Calculated properties

Compound	Space group	System	Theory	Remark	Result	measured
ScGeSbSe₄	R3m	neutral Se monovacancy (V_Se) (next to 3 Sc), 28-atom cell, from the pure elements	LDA	doubtful: it includes the strain energy of another functional's geometry	defect formation enthalpy ΔHf 3.89 eV	-
RuB	P-6m2	N substituting for B, 25% N	PBEsol	-	electronic DOS in a window of about ±0.4 eV centered on the Fermi energy 0.420 states/eV per atom	-
CaRuNiSi₂(100) surface	I4̄m2	7.9 Å film	HSE06	-	electronic DOS in a window of about ±0.2 eV centered on the Fermi energy 0.336 states/eV per atom	-
ordered Sc₀.₅Al₀.₂₅In₀.₂₅N	Pm	-	DD-r²SCANH	-	calculated E_gap 3.93 eV	-
VW₂Si₆(010) surface	Immm	7.8 Å film	PBEsol	-	surface formation energy 2.65 J m-2	-
BaMgO₂	P3₁21	-	HSE06	-	Voigt–Reuss–Hill shear modulus 43.26 GPa; Hill-averaged Young's modulus 111.2 GPa; second-order elastic constant C11 144.2 GPa; second-order elastic constant C12 63.36 GPa; second-order elastic constant C13 55.23 GPa; second-order elastic constant C33 140.5 GPa	-
6R-TaSe₂	-	Ti atom occupying a Ta lattice site (Ti_Ta) (site 1 of 2), 1 in 8	PBEsol	doubtful: it includes the strain energy of another functional's geometry	energy of substitution -1.01 eV	-
Y₃MnAl₃Ge₂	P6̄2m	neutral Y monovacancy (V_Y), 27-atom cell	HSE06	not the ground state; doubtful	M_tot per cell 9.545 μ_B	-
Ba₂Pt₃Cu	R3̄m	-	r²SCAN+SOC	-	electronic DOS in a window of about ±0.4 eV centered on the Fermi energy 0.427 states/eV per atom	-
MgZnO2	Pmma	(100) surface, 19.1 Å film	LDA	doubtful: it includes the strain energy of another functional's geometry	surface formation energy 1.08 J m-2	-
Co₃Ni(111) surface	Pm3̄m	8.0 Å film	CHGNet 0.3.0 (machine-learned potential)	-	surface formation energy 1.43 J m-2	-
NbCo4Ni	F-43m	W substituting for Nb, 1 in 4	r2SCAN	-	electronic DOS in a window of about ±0.4 eV centered on the Fermi energy 1.034 states/eV per atom; spin polarisation in the vicinity of the Fermi level -55.65 %; M_tot per cell 24.66 μ_B; maximum local spin moment 1.786 μ_B	-
CdZn3STe3	Amm2	-	PBEsol	doubtful	average ε∞ 8.719; static refractive index n(0) averaged over directions 2.953	-
Cu₂SnS₃(110) surface	Cmc2₁	11.4 Å film	PBEsol	-	ionisation energy 5.10 eV	Cu2SnS3 (Cc): ionisation energy 5.18 eV (powder, photoemission yield spectroscopy)
Ru2CoNi2Al5	P4/mmm	-	HSE06	doubtful: it includes the strain energy of another functional's geometry	formation energy per atom -0.76 eV/atom	-
ordered Cd₀.₁₂₅Zn₀.₈₇₅S₀.₇₅Te₀.₂₅	P3m1	I atom occupying a Te lattice site (I_Te) (site 1 of 2), 16.7% I	HSE06	doubtful	calculated largest gap near EF 0.872 eV	-
Ca2Y4Au4ZnAgIn6	Imm2	-	PBEsol	-	calculated E_gap 0.00 eV	-
ScTiIr	P31m	neutral Ir monovacancy (V_Ir) (9-fold site), 27-atom cell, from the pure elements	PET-OMat-S (machine-learned potential)	-	defect formation enthalpy ΔHf 4.18 eV	-
Sn₅BiSe₆	C2/m	Pb atom occupying a Sn lattice site (Pb_Sn) (site 3 of 3), 1 in 20	r²SCAN+rVV10	doubtful: it includes the strain energy of another functional's geometry	energy of substitution -0.42 eV	-
TiNbMo(112̄0) surface	P3m1	8.9 Å film	HSE06	-	work function 4.52 eV	-
TaNb2Ru5	Pbam	-	PET-MAD-S 1.6 (machine-learned potential)	-	Voigt–Reuss–Hill shear modulus 103.4 GPa; Hill-averaged Young's modulus 266.6 GPa; νH 0.289; longitudinal acoustic velocity (polycrystalline average) 5.425 km s⁻¹; transverse acoustic velocity vT in polycrystalline form 2.957 km s⁻¹; ΘD (elastic) 395.5 K	-
Ca₂Pd₃	Cmce	-	r2SCAN	-	average volume per atom 21.1 A^3/atom	-
CaCu₂Sb₂O₄Se₂	P1̄	P atom occupying a Se lattice site (P_Se), 1 in 8	BEEF-vdW	-	electronic DOS in a window of about ±0.4 eV centered on the Fermi energy 0.357 states/eV per atom	-
PtPdSn₄	P4/mmm	neutral Pd self-interstitial (Pdᵢ), 24-atom cell, from the pure elements	r2SCAN	-	defect formation enthalpy ΔHf 0.63 eV	-